Calculated properties

Mn2B in I4/mcm by PBE → mean atomic volume 8.9 A^3/atom [lab value: volume 9.29 Å³/atom (diffraction)]